Na2LiInBr6 in R3
functional: r2SCAN+D3(BJ)-ATM
volume: 28.7 Å³/atom

RbClF2 in R-3m
functional: r2SCAN
static permittivity: 5.9

SnZn3Se2STe in Cm
functional: PBEsol
bulk modulus: 47 GPa

pyrophyllite dehydroxylate (Al2Si4O11), ε_[010] = -0.75%, uniaxial
functional: DD-r2SCANH
calculated band gap: 8.81 eV

spinel ZnGa2O4 in Fd-3m, -0.5% uniaxial strain along [111]
functional: r2SCAN+D3(BJ)-ATM
volume: 10.2 Å³/atom

TiCu2Al in Fm-3m
functional: optB88-vdW
density of states within about 0.2 eV of the Fermi level: 0.437 states/eV per atom
mean Fermi velocity: 4.877 10⁵ m/s

CaZrPbO5 in P-1
functional: r2SCAN
static permittivity: 30.9

Ag3InAl6 in P-3m1
functional: SevenNet-l3i5 (machine-learned potential)
remark: doubtful: it relaxed to a cell whose proportions differ from the given one's by over 8%
elastic constant C11: 87.20 GPa
elastic constant C12: 74.76 GPa
elastic constant C13: 67.42 GPa
elastic constant C33: 107.7 GPa
elastic constant C44: -3.60 GPa

K2RbSc3Se6 in Cm
functional: AK13
remark: doubtful
hole mass (harmonic mean over directions): 0.640 m_e

HfTi4S10 in C2/m, (001) in-plane biaxial strain of -0.8%
functional: HSE06
calculated smallest direct gap: 0.887 eV

rock salt SnTe, +2% equibiaxial strain in (111), other strain components zero
functional: PET-OMat-S (machine-learned potential)
energy relative to the unstrained cell: 6.629 meV/atom
mean in-plane stress, positive in tension: 1.490 GPa

PtCu2Al in F-43m
functional: vdW-DF-C09
volume: 13.0 Å³/atom

Cs4TlF5 in I4
functional: r2SCAN
remark: doubtful: two programs disagree under PBEsol
mean electron mass: 1.60 m_e

Re4S5Se3 in P3m1, in the W4S5Se3 lattice
functional: rVV10
lowest optical phonon at the zone centre (negative if imaginary): 13.36 cm⁻¹

Ag2ZnGeS2Se2 in Fmm2
functional: r2SCAN
lowest optical phonon at the zone centre (negative if imaginary): 37.23 cm⁻¹

Au3Sn4 in C2/m
functional: r2SCAN
lowest optical phonon at the zone centre (negative if imaginary): 25.74 cm⁻¹

Sc3SeP2 in Immm
functional: HSE06
remark: without LO-TO splitting
top optical phonon: 341 cm-1

LiRuF6 in P312
functional: SevenNet-0 (machine-learned potential)
shear modulus (Hill average): 8.50 GPa
Young's modulus (Hill average): 22.76 GPa
elastic constant C11: 39.32 GPa
elastic constant C12: 17.05 GPa
elastic constant C13: 13.43 GPa
elastic constant C33: 45.62 GPa

CaSnWO6 in P312
functional: MS-PBEl
remark: doubtful
hole mass (harmonic mean over directions): 4.918 m_e

AgCd2InSe4 in I-42m
functional: PBEsol
elastic constant C44: 21.40 GPa
Poisson's ratio (Hill average): 0.372
longitudinal speed of sound in a polycrystal: 3.567 km/s
transverse speed of sound in a polycrystal: 1.612 km/s
elastic Debye temperature: 178.9 K

CuAu-ordered AgInSe2 in P-4m2
functional: HSE06
energy of formation: -0.55 eV/atom
measured: AgInSe2 (I-42d): formation enthalpy -241.8 kJ/mol, or -0.6265 eV/atom

La2O2Se in I4/mmm, +0.5% biaxial strain in the (001) plane
functional: r2SCAN
volume: 20.8 Å³/atom
measured: unstrained La2O2Se (P-3m1): volume 20.44 Å³/atom (diffraction)

LaBrI2 in P21/m
functional: PET-OMat-S (machine-learned potential)
lowest optical phonon at the zone centre (negative if imaginary): 49.64 cm⁻¹

WRu2 in P-1
functional: MACE-MPA-0 (machine-learned potential)
remark: doubtful
volume: 14.8 Å³/atom

Ca3GeO in Imma, (001) in-plane biaxial strain of +0.75%
functional: HSE03
calculated smallest direct gap: 0.473 eV
measured: Ca3GeO (Imma): optical gap 0.8 eV (from a Tauc plot for a direct gap, at room temperature, by diffuse reflectance, on a pressed powder)

Y2ZrScP2 in Immm
functional: r2SCAN
remark: without LO-TO splitting
top optical phonon: 264 cm-1

VPd7 in I4/mmm, +2% uniaxial strain along [110], other dimensions held
functional: r2SCAN
lowest optical phonon at the zone centre (negative if imaginary): 82.50 cm⁻¹

hexagonal Sc3In
functional: HSE06
lowest optical phonon at the zone centre (negative if imaginary): 94.66 cm⁻¹

MoS3 in Pbcn
functional: r2SCAN
remark: doubtful
volume: 24.9 Å³/atom

Ca4Nb2O9 in P63/m
functional: r2SCAN
calculated band gap: 4.48 eV

Sc2RuPd in P4/mmm
functional: PBEsol
elastic constant C33: 227.8 GPa
elastic constant C44: 54.89 GPa
Poisson's ratio (Hill average): 0.307
longitudinal speed of sound in a polycrystal: 5.491 km/s
transverse speed of sound in a polycrystal: 2.897 km/s
elastic Debye temperature: 378.4 K

BaSnV2O8 in P-3m1
functional: r2SCAN
remark: doubtful
hole mass (harmonic mean over directions): 2.061 m_e